First-principles data

compound & symmetry & system & functional & result & experimental value \\
\hline
ScVO4 & P2/c & - & PBEsol & bulk modulus 164 GPa & ScVO4 (zircon, I41/amd): bulk modulus 178 GPa (300 K, high-pressure powder XRD) \\
orthorhombic Nb$_8$AsP$_7$ & Cmm2 & external pressure of 3 GPa & PBEsol & average volume per atom 15.5 Å^3/atom & - \\
SnSSe & I212121 & - & r²SCAN & enthalpy of formation -0.41 eV atom⁻¹ & - \\
tetragonal CaIrSn$_3$ & I4mm & - & PBEsol & average volume per atom 24.7 Å^3/atom & - \\
rhombohedral La$_2$Rh$_3$Al & R$\bar{3}$m & - & r²SCAN & average volume per atom 19.2 Å^3/atom & - \\
rhombohedral Ta$_4$Mo & R$\bar{3}$m & - & HSE06 & bulk modulus 218 GPa & - \\
tetragonal BiCuSeO & P4/nmm & external pressure of 3 GPa & PBEsol & calculated direct band gap 0.533 eV & - \\
tetragonal BaNi$_2$P$_2$ & I4/mmm & - & r²SCAN & average volume per atom 18.4 Å^3/atom & - \\
monoclinic InPS$_2$Se$_2$ & C2 & - & SCAN & calculated direct band gap 2.456 eV & - \\
orthorhombic TaRuN$_2$ & Pmma & - & MACE-MPA-0 (machine-learned potential) & lowest zone-centre optic mode frequency (negative when imaginary) -31.17 cm-1 & - \\
orthorhombic lithium hydrogen selenide & Ama2 & - & HSE06 & calculated direct band gap 3.702 eV & - \\
Sn2OFBr & Cmme & - & r²SCAN & a-axis length 5.683 Å; b-axis length 12.61 Å; c-axis length 5.716 Å; ρ 5.712 g cm⁻³; average nearest-neighbor distance ⟨d$_{NN}$⟩ 2.487 Å & - \\